compound	symmetry	system	theory	remark	result	lab value
cubic niobium-tin	-	+3% biaxial strain in the (001) plane	LAK	-	electronic DOS in a window of about ±0.2 eV centered on the Fermi energy 1.012 states/eV per atom	-
Sn2TaS6	R-3, no. 148	-	MS1	doubtful: it includes the strain energy of another functional's geometry	formation energy per atom -0.54 eV atom⁻¹	-
RhSrBa2Se6	Fm-3m, no. 225	-	r2SCAN meta-GGA	-	formation energy per atom -1.23 eV atom⁻¹	-
AuSrSe2	C2/m, no. 12	-	r2SCAN meta-GGA	-	electron band mass 0.21 m0	-
dicobalt boride	Fddd, no. 70	spins alternating (100) planes	GGA-PBEsol	-	net magnetization 0.00 μ_B/atom	Co2B (I4/mcm): net moment 0.54 μB/atom (at a low temperature, by magnetometry, on a single crystal)
Sn2CuO3	P4mm, no. 99	-0.75% uniaxial strain along [110]	rev-vdW-DF2	-	volume per atom 16.2 Å³ per atom	-
LiAuH2S2	Pm	-	HSE06@PBE	-	calculated band gap 1.67 eV	-
ordered BeGeP1.5Sb0.5	C2, no. 5	-	HSE06 hybrid DFT	-	calculated smallest direct gap 1.425 eV; harmonic mean of the directional hole effective masses 0.218 m0	-
Ni2FeTe4	C2/m, no. 12	+1% biaxial strain in the (100) plane	MVS	-	net magnetization 0.27 μ_B/atom	-
Fe2CaC2	I4/mmm, no. 139	at 2 GPa	r2SCAN meta-GGA	-	unit cell dimension a 3.453 Å; length of lattice vector c 9.719 Å; crystal density 5.038 g/cm³; mean nearest-neighbour distance 2.105 Å; minimum first-shell distance around Ca 2.946 Å; maximum first-shell Ca–neighbour separation r_max 3.453 Å	-
W2TiTaSi4C8	Cm, no. 8	-	r2SCAN meta-GGA	-	calculated band gap 0.00 eV	-
4H-germanium carbide	-	-4.5% uniaxial strain along [0001], other dimensions held	r2SCAN+D3(BJ)-ATM	-	harmonic mean of the directional hole effective masses 0.387 m0; E_strained − E_unstrained 39.08 meV/atom; uniaxial stress σ (positive in tension) -24.21 GPa	-
CrCs2ClBr5	I4mm, no. 107	no spin	AM05	doubtful: it includes the strain energy of another functional's geometry	energy difference ΔE relative to the ferromagnetically initialised solution 842.8 meV per Cr atom	-
CsTlRuBr6	P4/nmm	-	PET-OMat-S (machine-learned potential)	-	volume per atom 34.4 Å³ per atom	-
Al2Ga5As5Sb2	R3m, no. 160	-	MACE-MPA-0 (machine-learned potential)	-	volume per atom 25.3 Å³ per atom	-
Mg7Li	P-6m2	-	DFT-LDA	-	formation energy per atom -0.02 eV atom⁻¹	-